Computed values

[r2SCAN] KBa2TaO5 (space group Immm): volume per atom = 18 Å3/atom
[HSE06] Cu2HgGeSe3Te (space group Cm): volume per atom = 25 Å3/atom
[HSE06] Ga2GeTe (space group I-42d): volume per atom = 27 Å3/atom
[HSE06] Ni2PdPtSi2 (space group P4mm, No. 99): volume per atom = 12 Å3/atom
[SCAN] L12 Pd3Pt: volume per atom = 15 Å3/atom
[PBEsol] AgNiPt8 (space group P2/m, No. 10): volume per atom = 15 Å3/atom
[PBEsol] InB4NAs4 (space group R3m): volume per atom = 14 Å3/atom
[vdW-DF3-opt1] K2NiF4-type Ca2O4Si: volume per atom = 11 Å3/atom; vs observed: Ca2O4Si (P21/c): volume = 12.24 Å³/atom (diffraction)
[r2SCAN] Mg2Si2Y (space group C2/m, No. 12): volume per atom = 20 Å3/atom
[MACE-MPA-0 (machine-learned potential)] CsLiMgS2 (space group C2/m, No. 12): volume per atom = 26 Å3/atom
[LDA] AlCuMo6 (space group Pm-3, No. 200): volume per atom = 14 Å3/atom
[HSE06] Hg2Se3TeZn2 (space group C2, No. 5): volume per atom = 27 Å3/atom